TaMn₃Cr₂ intermetallic (Cmmm) was studied in PBEsol, where its formation energy equals 0.01 eV per atom.
Within HSE06, LaSnBi₂ intermetallic (C2/m) is found to have a computed band gap of 0.00 eV.
As measured, CrSi2 (P6222) has a bulk modulus of 172 GPa (single crystal). Within PET-OMat-S (machine-learned potential), chromium disilicide (Fddd) is found to have a bulk modulus of 195 GPa.
Within r2SCAN, a neutral S vacancy (site 4 of 4) in tungsten molybdenum vanadium sulfide (W₂MoVS₈) (Imm2) (24-atom supercell) is found to have a density of states within about 0.4 eV of the Fermi level of 0.220 states/eV per atom, a spin polarisation near the Fermi level of -9.60 %, a net spin moment of the cell of 1.306 μB and a largest spin moment on one atom of 0.773 μB.
Within HSE06, Sb substituting for Bi (3-fold site) in Bi4As3 (R-3m) (1 in 16) (remark: doubtful: the cells may differ in a second way, such as a distortion that only some of them made, so their differences needn't come from the stated change) is found to have a substitution energy of -0.28 eV.
In experiments on Ba2In2O5 (Ima2), the optical gap is 2.94 eV (at an unstated temperature, by diffuse reflectance spectroscopy, on a polycrystal). Ga on the In site in barium indium oxide (C2/m) (site fraction 1/8) was studied in HSE06, where its computed widest gap near the Fermi level equals 3.288 eV and its computed gap between filled and empty levels equals 3.288 eV.
uranium oxide selenide (100) (P4/nmm) (7.6 Å slab) was studied in MS0 (remark: doubtful), where its work function equals 4.18 eV.
As on the Se site in SnAuScS₂Se (Cmcm) (site fraction 1/6) was studied in PBEsol (remark: doubtful), where its net spin moment of the cell equals 0.159 μB and its largest spin moment on one atom equals 0.030 μB.